First-principles data

- Sc₂Co₃Ga intermetallic [R-3m, No. 166]: PBEsol+SOC density of states N(E) averaged over approximately EF ± 0.4 eV 1.253 states/eV per atom
- LaYRu₄ intermetallic [F-43m, No. 216], Co dopant on a Ru site, 1 out of 16: HSE12s density of states N(E) averaged over approximately EF ± 0.4 eV 0.583 states/eV per atom, near-EF spin polarization -30.10 %, largest local spin magnetic moment μ_spin 2.165 μ_B
- HfZrBi [I4mm], neutral Bi vacancy, 27-atom cell: rev-vdW-DF2 density of states N(E) averaged over approximately EF ± 0.4 eV 0.856 states/eV per atom
- PdSnF6 [P-31c]: LDA (remark: doubtful: the average over energy may be far from the value at the Fermi level itself, and can even change the other way) density of states N(E) averaged over approximately EF ± 0.4 eV 0.615 states/eV per atom
- Hf₂Ni₃CuAl₂ intermetallic [P3m1, No. 156], neutral vacancy on the Al sublattice (next to 6 Ni), 32-atom supercell: HSE06 density of states N(E) averaged over approximately EF ± 0.4 eV 0.394 states/eV per atom
- L12 Fe3Pt [Pm-3m]: AM05 density of states N(E) averaged over approximately EF ± 0.4 eV 1.136 states/eV per atom, near-EF spin polarization -52.26 %, largest local spin magnetic moment μ_spin 2.727 μ_B; vs observed: ordered moment 2.7 μB (for Fe)
- Mg14AgIn [P4/mmm], neutral Mg vacancy (site 3 of 5), 32-atom cell: r²SCAN+rVV10 density of states N(E) averaged over approximately EF ± 0.4 eV 0.408 states/eV per atom
- RhPtCu₂ intermetallic [P4/mmm, No. 123], neutral vacancy on the Rh sublattice, 32-atom supercell: PBEsol density of states N(E) averaged over approximately EF ± 0.4 eV 1.315 states/eV per atom
- calcium platinum zinc silicide Ca₂Pt₃ZnSi₄ [C222, No. 21]: HSEsol density of states N(E) averaged over approximately EF ± 0.4 eV 0.316 states/eV per atom
- Ti₂Mo₂S₇Te [P3m1, No. 156], In dopant on a Ti site (3-fold site), 1 out of 8: LDA density of states N(E) averaged over approximately EF ± 0.4 eV 0.323 states/eV per atom, near-EF spin polarization 2.40 %, total spin moment per cell 1.149 μ_B, largest local spin magnetic moment μ_spin 0.322 μ_B
- SrAu₆Ga₄ intermetallic [P-6m2, No. 187]: MS1 density of states N(E) averaged over approximately EF ± 0.4 eV 0.324 states/eV per atom
- AlB₃P₂As₂ [P3m1, No. 156]: PBEsol density of states N(E) averaged over approximately EF ± 0.4 eV 0.201 states/eV per atom
- scandium zirconium sulfide ScZrS [P4/nmm, No. 129], In dopant on a Sc site, 1 out of 8: mBEEF density of states N(E) averaged over approximately EF ± 0.4 eV 0.706 states/eV per atom
- strontium palladium silver germanide SrPdAgGe₂ [I-4m2, No. 119], In dopant on a Pd site, 1 out of 5: r²SCAN+rVV10 density of states N(E) averaged over approximately EF ± 0.4 eV 0.375 states/eV per atom
- MgCdSc₃Ag intermetallic [I4/mmm, No. 139]: rSCAN density of states N(E) averaged over approximately EF ± 0.4 eV 0.878 states/eV per atom
- Nb₅Ir₇ intermetallic [Pmm2, No. 25], neutral vacancy on the Nb sublattice (site 1 of 3), 24-atom supercell: r2SCAN density of states N(E) averaged over approximately EF ± 0.4 eV 0.733 states/eV per atom
- calcium platinum aluminum germanide Ca₂Pt₃AlGe₄ [P-4m2, No. 115], neutral Pt on the Ge site (site 3 of 3), 30-atom supercell: r2SCAN density of states N(E) averaged over approximately EF ± 0.4 eV 0.408 states/eV per atom
- zirconium titanium carbide ZrTi₃C₂ [P-3m1, No. 164], P dopant on a C site (next to 6 Ti), 1 out of 12: HISS density of states N(E) averaged over approximately EF ± 0.4 eV 0.418 states/eV per atom
- CoNiCuAl₂ intermetallic [P3m1, No. 156], Pt dopant on a Cu site, 1 out of 6: PBEsol density of states N(E) averaged over approximately EF ± 0.4 eV 0.632 states/eV per atom
- tantalum silicide TaSi₂ [P3₂12, No. 153], Mo dopant on a Ta site, 1 out of 9: HISS density of states N(E) averaged over approximately EF ± 0.4 eV 0.214 states/eV per atom
- NaCl-type GaTe, Se dopant on a Te site, 1 out of 16: r2SCAN density of states N(E) averaged over approximately EF ± 0.4 eV 0.370 states/eV per atom
- Mg₂Rh intermetallic [I4/mcm, No. 140]: optB88-vdW density of states N(E) averaged over approximately EF ± 0.4 eV 0.417 states/eV per atom
- BaIr intermetallic [R-3m, No. 166], neutral vacancy on the Ir sublattice, 28-atom supercell: r²SCAN+rVV10 (remark: doubtful) density of states N(E) averaged over approximately EF ± 0.4 eV 0.792 states/eV per atom, near-EF spin polarization -10.70 %, total spin moment per cell 9.455 μ_B
- barium molybdenum oxide BaMoO₃ [P6₃/mmc, No. 194], neutral vacancy on the Ba sublattice (site 1 of 2), 40-atom supercell: optPBE-vdW density of states N(E) averaged over approximately EF ± 0.4 eV 0.391 states/eV per atom